formula; space group; case; theory; remark; volume per atom [A^3/atom]; lab value
Au3Ta; No. 139; -; DFT-r2SCAN; -; 17.2; -
FePt4Rh; No. 38; -; DFT-PBEsol; -; 14.4; -
AsFe3; No. 223; -; revTPSS; -; 11.8; -
CaSiS3; Pm-3m; -; GAM; -; 19.3; -
Au4V; No. 12; (100) in-plane biaxial strain of +2%; MACE-MPA-0 (machine-learned potential); -; 17.5; -
germanium monoxide; No. 186; -; rev-vdW-DF2; -; 16.2; -
6H-Ba4O9Ta2; No. 176; uniaxial strain ε = -2.4% along [1-100]; DFT-HSE06; -; 17.5; unstrained Ba4O9Ta2 (P63/m): volume = 17.83 Å³/atom (diffraction)
CuNdSn3; No. 107; -; HSE12; not the ground state; 24.7; -
W2SSe2Te; P3m1; +1.6% biaxial strain in the (0001) plane; SevenNet-0+D3(BJ) (machine-learned potential); -; 20.9; -
CoGeSi; No. 62; uniaxial strain ε = -2% along [010]; PET-OMat-S (machine-learned potential); -; 14.4; -
VRh; P4/mmm; at 9 GPa; DFT-r2SCAN; -; 13.0; VRh (P4/mmm) at ambient pressure: volume = 13.58 Å³/atom (diffraction)
BMg2N3Zn; No. 139; -; DFT-r2SCAN; -; 10.5; -